Formula	Space group	System	lab value	Method	Remark	Net magnetic moment [μB/atom]
tetragonal molybdenum(IV) oxide	-	-	-	DFT (PBE)	-	0.67
WC-type vanadium(IV) carbide	-	(11$\bar{2}$0) facet, t$_{film}$ = 5.6 Å	-	DFT (PBEsol)	-	0.02
LaMn2Ge2	I4/mmm	-	saturation moment per atom = 0.624 μB (single crystal, 10 K, SQUID magnetometry)	DFT (PBE)	-	0.82
PtMnS$_4$	No. 10	ultrathin sheet, 1L nanosheet	-	HSE06 hybrid DFT	-	0.50
Mn$_2$P$_2$Se$_5$S	-	ultrathin sheet	-	DFT (PBE)	not the ground state	0.90
Ni$_2$LaNaO$_4$	No. 38	(010) facet, t$_{film}$ = 7.3 Å	-	DFT (PBE)	doubtful	0.12
FeCo2Pt3	P4/mmm	-	-	DFT (PBEsol)	-	1.26
VHfS$_4$	No. 10	-	-	optB88-vdW	-	0.17